Simulation summary

When ReCl4 [Cmmm] is calculated with LDA, the largest on-site spin moment is 0.818 Bohr magnetons. We ran PBEsol on SbAlB2P4 [P3m1, no. 156] and found that its volume per atom is 16.4 Å^3/atom. When TlCuSe [P6_3/mmc, no. 194] is calculated with BEEF-vdW (remark: doubtful: differences from other cells or methods may come from unequal k-meshes, smearings or other settings), the elastic constant C44 is 13.91 GPa. When InGa2Al3As6 [R3, no. 146] is calculated with r²SCAN, the elastic constant C33 is 153.9 GPa, the elastic constant C44 is 34.10 GPa, the ν_VRH is 0.257, the empirically estimated Vickers hardness is 6.309 GPa, the speed of sound (longitudinal, polycrystalline) is 5.274 km/s and the speed of sound (shear waves, polycrystal) is 3.018 km/s. We ran r²SCAN on GeSc2S2Te2 [Imm2, no. 44] (+0.75% axial strain in the [010] direction) and found that its E(ε) − E(0) is 0.578 meV/atom and its uniaxial tensile stress (negative in compression) is 0.966 GPa. We ran PBEsol on Sc6TeSe [Amm2, no. 38] ((001) in-plane biaxial strain of +1%) and found that its E(ε) − E(0) is 2.181 meV/atom and its mean in-plane stress σ_∥ (positive = tensile) is 1.486 GPa. When CH8N4O4Te [P-1] is calculated with HSE06+D3(BJ), the calculated lowest direct bandgap is 4.580 eV and the hole effective mass (harmonic mean over directions) is 2.493 m_e. We ran LDA on TiCo5 [F-43m] and found that its average DOS within approximately ±0.2 eV of the Fermi level is 1.390 states/eV per atom, its degree of spin polarisation around E_F is -60.90 %, its largest on-site spin moment is 1.625 Bohr magnetons, its magnetocrystalline anisotropy K per atom (K > 0 for an easy axis) is 0.000 meV/atom, its uniaxial magnetocrystalline anisotropy constant K_u (positive for easy axis) is 0.000 MJ/m³ and its atomic orbital magnetic moment (most magnetic element) is 0.060 Bohr magnetons. We ran PET-OMat-S (machine-learned potential) on Nb2Cu [P6_3/mmc, no. 194] and found that its volume per atom is 16.3 Å^3/atom. We ran mBJ on NaAgMnTe2 [Cm] and found that its largest on-site spin moment is 4.172 Bohr magnetons. We ran rev-vdW-DF2 on SbGaO3 [P4mm, no. 99] and found that its volume per atom is 12.6 Å^3/atom. We ran LDA on BiNi8CuSn2 [P3m1, no. 156] (remark: doubtful: it includes the strain energy of another functional's geometry) and found that its ΔE_f is 0.06 eV per atom. When Mg2HfGa [P4/mmm, no. 123] is calculated with PBEsol, the average DOS within approximately ±0.2 eV of the Fermi level is 0.421 states/eV per atom and the mean Fermi speed is 5.245 10⁵ m/s. We ran HISS on WCo4NiSi9 [R3m, no. 160] (-1.2% axial strain in the [1-100] direction) and found that its average DOS within approximately ±0.4 eV of the Fermi level is 0.220 states/eV per atom. We ran r²SCAN on Y4AlIn3O12 [P-1, no. 2] and found that its calculated lowest direct bandgap is 3.835 eV. We ran PBEsol on Li5PSe [P4/mmm, no. 123] and found that its B_0 is 40 GPa. Experiment gives unstrained FeGe (B20, P213) a saturation moment per atom of 0.5 μB (bulk, field-saturated helimagnet). When hexagonal FeGe (+1.6% axial strain in the [11-20] direction) is calculated with PBEsol, the net spin moment is 0.64 μB/atom. We ran PBEsol on Ba2CoAl [R3m, no. 160] and found that its average DOS within approximately ±0.2 eV of the Fermi level is 1.100 states/eV per atom, its mean Fermi speed is 2.141 10⁵ m/s, its Hill shear modulus is 3.53 GPa, its polycrystalline Young's modulus (Hill) is 9.91 GPa, its elastic constant C11 is 34.84 GPa and its elastic constant C12 is 29.35 GPa. We ran HSE06 on NiAuCuIn [P42/mmc] and found that its average DOS within approximately ±0.4 eV of the Fermi level is 0.302 states/eV per atom. When RbTiBr3 [P6_3/mmc, no. 194] ((11-20) in-plane biaxial strain of -2.4%) is calculated with PBEsol, the net spin moment is 0.27 μB/atom. In the lab, unstrained PtS (P42/mmc) shows a volume of 18.36 Å³/atom (diffraction). When cooperite (PtS) ((001) in-plane biaxial strain of +0.75%) is calculated with LDA, the volume per atom is 18.2 Å^3/atom. Experiment gives unstrained As2S3 (P-1) a volume of 24.42 Å³/atom (diffraction). We ran rev-vdW-DF2 on As2S3 [P-1, no. 2] (+0.5% axial strain in the [010] direction) and found that its volume per atom is 24.3 Å^3/atom. When TaCrAl6 [P4/mmm, no. 123] is calculated with r²SCAN (remark: doubtful), the volume per atom is 15.1 Å^3/atom. We ran r²SCAN on BaCa2Pb [Cmcm, no. 63] and found that its average DOS within approximately ±0.2 eV of the Fermi level is 0.353 states/eV per atom, its Hill shear modulus is 12.20 GPa, its polycrystalline Young's modulus (Hill) is 30.69 GPa, its ν_VRH is 0.258, its speed of sound (longitudinal, polycrystalline) is 2.938 km/s and its speed of sound (shear waves, polycrystal) is 1.677 km/s.